DFT results

1. HfGe2SiO8 in Cmm2: HSEsol calculated band gap Eg 4.41 eV
2. ordered WS0.5Se1.5, sheet: HSE06@PBE calculated band gap Eg 2.06 eV
3. Zn2Sb in P4/nmm: PW91 calculated band gap Eg 0.00 eV
4. lanthanum orthoniobate (LaNbO4) in No. 115: DFT (PBEsol) calculated band gap Eg 1.32 eV; vs experimental value: LaNbO4 (monoclinic fergusonite, C2/c): band gap = 4.35 eV (powder, UV-vis diffuse reflectance)
5. In5GaS6, sheet: DFT (r2SCAN) calculated band gap Eg 2.27 eV
6. MgIn2S4 in Fd-3m: HSE03 calculated band gap Eg 2.57 eV
7. IrPtNi2Si4 in No. 6, -0.5% [001] uniaxial strain: DFT (r2SCAN) calculated band gap Eg 0.00 eV
8. cesium triiodogermanate (CsGeI3) in No. 160, (11-20) in-plane biaxial strain of +1%, no out-of-plane cell relaxation: HSE06@PBE calculated band gap Eg 1.14 eV; vs experimental value: unstrained CsGeI3 (R3m): band gap = 1.63 eV
9. TiSSe, sheet, lattice fixed to that of HfSSe: DFT-LDA calculated band gap Eg 0.18 eV
10. Rb4Ca3CdCl12 in No. 229, +0.75% [001] uniaxial strain: HSE06@PBE calculated band gap Eg 6.14 eV
11. Ge2Bi2STe4 in No. 8: DFT (r2SCAN) calculated band gap Eg 0.58 eV
12. KZnP in No. 194: revPBE calculated band gap Eg 0.83 eV